Q: What does vdW-DF2 give for F₃Y (Pm-3m)?
A: The volume is 21.6 Å³/atom.
In experiments on F3Y (Pnma), the volume is 11.96 Å³/atom (diffraction).